PBE0 predicts that RbBrF4 (space group I4/mcm) has a volume of 20 Å^3/atom.

r²SCAN gives CuF$_4$ (space group Fdd2, orthorhombic) a volume of 11 Å^3/atom.

HSE06 predicts that Lu$_{10}$Na$_9$CsO$_{20}$ (space group I$\bar{4}$, tetragonal) has a volume of 13 Å^3/atom.

r²SCAN predicts that CrYB$_4$ (space group Pbam, orthorhombic) (without spin polarization) has a volume of 10 Å^3/atom. When CrYB4 (Pbam) is measured, the volume is 9.87 Å³/atom (diffraction).

r²SCAN gives AlCr$_3$B$_2$ (space group Pmm2, orthorhombic) (without spin polarization) a volume of 10 Å^3/atom.

r²SCAN gives Be$_5$ZnN$_4$ (space group P$\bar{3}$m1, trigonal) a volume of 8 Å^3/atom.

r²SCAN gives FeOCl·H$_2$O (space group P2$_1$, monoclinic) a volume of 14 Å^3/atom.

PBE predicts that GaMnRb$_2$O$_4$ (space group I$\bar{4}$, tetragonal) has a volume of 17 Å^3/atom.